Simulation summary

With r²SCAN, we obtain for ThB₂C₂ (space group P4/mbm) a net moment of 0.00 μB per atom. With r²SCAN+rVV10, we obtain for RbCdGeAs₂ (space group P-1) a volume of 27.3 Å³ per atom. As measured, it has a volume of 27.30 Å³/atom (173 K, diffraction). Calculations on YAl3N4 (space group Pmn21) with r²SCAN yield a shear modulus of 80.3 GPa and a Young's modulus of 209 GPa. With r²SCAN, we obtain for O3-LiCoO₂ a bulk modulus of 165 GPa. In the lab, it shows a bulk modulus of 141 GPa (layered rhombohedral (O3), powder, 300 K, high-pressure synchrotron XRD). With r²SCAN, we obtain for YMnPb₂ (space group Pbam) a net moment of 0.97 μB per atom. With r²SCAN, we obtain for the (001) CaAg₂GeSe₄ surface (space group P-42m) an ionization potential of 5.37 eV. With G0W0 with spin-orbit coupling, we obtain for InAl₃Sb₄ (space group P-43m) a calculated band gap of 1.46 eV. With r²SCAN, we obtain for MnGa₂ (space group P4/mmm) (spin-unpolarized) a volume of 14.2 Å³ per atom. Calculations on HfZrN₂ (space group R-3m) with r²SCAN yield a shear modulus of 160 GPa and a Young's modulus of 400 GPa. Calculations on chalcopyrite BeGeP₂ with HSE yield a calculated band gap of 1.60 eV. With r²SCAN, we obtain for W2Co21B6 (space group Fm-3m) a net moment of 0.85 μB per atom. Calculations on double perovskite Sr₂YOsO₆ with r²SCAN yield a volume of 13.8 Å³ per atom. Calculations on LaAu (space group Pnma) with r²SCAN yield a volume of 27.6 Å³ per atom. Calculations on Rb₂InGe₄As₇ (space group Cm) with HSE yield a calculated band gap of 0.06 eV. Calculations on TiTaMo (space group C2/m) with r²SCAN yield a net moment of 0.00 μB per atom. Calculations on chalcopyrite BeSiAs₂ with r²SCAN yield a density of 4.09 g/cm³, an energy above competing phases of -116 meV/atom and a cohesive energy of 3.84 eV/atom.